DFT results

We ran r2SCAN+rVV10 on trigonal Sn$_3$SbAs$_2$ (P$\bar{3}$m1, #164) and found that its density is 6.92 g/cm³, its formation energy with respect to competing phases is 23 meV/atom, its cohesive energy per atom is 3.27 eV per atom and its total density of states (TDOS) at E$_F$ is 0.32 per eV per atom.

Measurements on Ni4Mn (alloy, Fm-3m) find a Young's modulus of 191 GPa (nanoindentation). We ran r2SCAN+rVV10 on tetragonal Ni$_4$Mn (I4/m, #87) and found that its elastic shear modulus is 94 GPa and its modulus of elasticity is 243 GPa.

When hexagonal In$_2$Ca(11$\bar{2}$0) surface (P6$_3$/mmc, #194) is calculated with r2SCAN+rVV10, the work function is 4.1 eV.

We ran r2SCAN+U on Na3TlFe2O6 (C2/m) and found that its volume per atom is 12 Å³/atom.

When monoclinic Na$_6$FeS$_4$O$_{16}$ (P2$_1$/c, #14) is calculated with r2SCAN+rVV10, the B$_0$ is 49 GPa.

When Ti3MoC3 (Cmcm) is calculated with r2SCAN, the volume per atom is 11 Å³/atom.

We ran r2SCAN on monoclinic Pt$_2$Co$_5$ (C2/m, #12) and found that its density is 13.23 g/cm³, its formation energy with respect to competing phases is 56 meV/atom, its cohesive energy per atom is 5.06 eV per atom and its total density of states (TDOS) at E$_F$ is 0.79 per eV per atom.

When monoclinic In$_{15}$Cd$_8$CuBr$_{32}$(010) surface (Cm, #8) is calculated with r2SCAN, the specific surface energy is 0.1 J m-2.

When orthorhombic Ga$_4$S$_3$ (Pnnm, #58) is calculated with r2SCAN+rVV10, the net magnetization is 0.0 μB/atom.

When monoclinic Ba$_2$Cd$_2$P$_2$O$_{11}$Se (P2$_1$/c, #14) is calculated with r2SCAN+U, at the ground state's structure, the estimated energy separation from the Ce³⁺ 5d state to the conduction band minimum is 0.28 eV.

When Fe on the Ge site (Fe$_{\mathrm{Ge}}$) in monoclinic PdGeS$_3$ (C2/m, #12) is calculated with r2SCAN+rVV10, against HSE06's band edges, the donor depth below E$_c$ is 2.22 eV, the E$_A$ − E$_V$ is 1.12 eV and the energy separation between the deepest defect level and the nearest band edge is 1.10 eV.

When double perovskite Ca2ScTaO6 is calculated with r2SCAN, the formation enthalpy is -3.5 eV per atom.

We ran r2SCAN+rVV10 on hexagonal BaGeSi$_3$O$_9$ (P$\bar{6}$c2, #188) and found that its B$_0$ is 139 GPa.

We ran r2SCAN on orthorhombic AlTa(010) surface (Cmmm, #65) and found that its work function is 4.1 eV.

Experiment gives In4Te3 (Pnnm) a volume of 31.62 Å³/atom (diffraction). We ran HSE06 on orthorhombic In$_4$Te$_3$ (tetraindium tritelluride) (Pnnm, #58) and found that its volume per atom is 33 Å³/atom.

We ran r2SCAN+rVV10 on the (101) surface plane of monoclinic Sc$_2$Si$_2$O$_7$ (scandium disilicate) (P2$_1$/m, #11) and found that its specific surface energy is 1.3 J m-2.

When triclinic Li$_4$Ge$_5$O$_{12}$(111) surface (P$\bar{1}$, #2) is calculated with r2SCAN, the specific surface energy is 0.9 J m-2.

We ran G0W0@r2SCAN (with r2SCAN's spin-orbit coupling added) on orthorhombic VNbO$_5$ (Pnma, #62) and found that its calculated G0W0+SOC direct band gap is 3.54 eV and its calculated energy difference between the lowest direct and fundamental quasiparticle gaps (G₀W₀ including spin–orbit coupling) is 0.04 eV.

When the (20-21) surface of La3CdAlS7 (P63) is calculated with r2SCAN, the specific surface energy is 0.7 J m-2.

We ran RPA, on RPBE's structures on orthorhombic AgPdY(130) surface (Cmcm, #63) (sites: 1) and found that its H adsorption energy (RPA) is -0.38 eV.

We ran r2SCAN on tetragonal ordered ZnSe$_{0.25}$S$_{0.75}$ (I$\bar{4}$2m, #121) and found that its conduction-band effective mass is 0.18 m0.

When La2Co (C2/m) is calculated with r2SCAN, the formation enthalpy is 0.0 eV per atom.

We ran HSE06 on monoclinic BiYS$_3$ (P2$_1$/m, #11) and found that its calculated E$_{gap}$ is 2.3 eV.

We ran r2SCAN+rVV10 on orthorhombic Bi$_2$GeO$_5$(310) surface (Cmc2$_1$, #36) and found that its CBM depth below vacuum (semi-local functional) is 3.84 eV and its ionization potential (semilocal DFT) is 6.79 eV.

When tetragonal BiGaCs (P4/nmm, #129) is calculated with r2SCAN+rVV10, the volume per atom is 38 Å³/atom.

When orthorhombic GeRu$_3$O$_8$ (Immm, #71) is calculated with PBEsol, the formation enthalpy is -1.2 eV per atom.

We ran HSE06+D3 on tetragonal SnTl$_2$Cl$_4$F$_2$ (I4/mmm, #139) and found that its net magnetization is 0.0 μB/atom.

When zavaritskite (bismuth oxyfluoride) is calculated with r2SCAN, the B$_0$ is 101 GPa.

We ran HSE06 on orthorhombic GdCl$_3$ (gadolinium chloride) (Cmcm, #63) and found that its calculated lowest direct bandgap is 4.83 eV.

When the (201) surface of Ni3O4 (Cmmm) is calculated with HSE06, as a correction to r2SCAN+U+rVV10, the ionisation potential at the HSE06 level is 7.22 eV and the electron affinity χ of the lowest-energy surface calculated with HSE06 is 5.01 eV.

Measurements on MgCu2SiS4 (orthorhombic, Pmn21) find a band gap of 3.2 eV. When tetragonal MgCu$_2$SiS$_4$ (I$\bar{4}$2m, #121) is calculated with HSE06, the calculated lowest direct bandgap is 2.98 eV.

We ran r2SCAN on tetragonal Tl$_3$Ho$_5$(100) surface (I4/mcm, #140) and found that its work function is 3.3 eV.